Fe1 Ir9 V2 (P4/mmm) by PBEsol (remark: not the ground state) => volume 13.6 Å^3/atom
Cu3 V1 (Fm-3m) by r2SCAN => volume 11.9 Å^3/atom
Ni1 Pt2 (Cmmm) by PET-OMat-S (machine-learned potential) => volume 14.2 Å^3/atom
O8 Ti1 Zr3 (I-42m), +1.6% isotropic strain within the (001) plane by PET-MAD-S 1.6 (machine-learned potential) => volume 11.3 Å^3/atom
Co2 Ni9 Pt1 (P4/mmm), at 4 gigapascals by MS-B86bl => volume 10.8 Å^3/atom
Ag2 Ca2 S1 Se4 Zr1 (Cm) by PBEsol => volume 22.6 Å^3/atom
C3H3BrN2O3 (P21/m), -0.5% biaxial strain in the (100) plane by HSE06+D3 => volume 12.2 Å^3/atom
Sn2 Ta1 (Fddd) by HSE06 => volume 22.2 Å^3/atom [expt.: volume = 22.04 Å³/atom (diffraction)]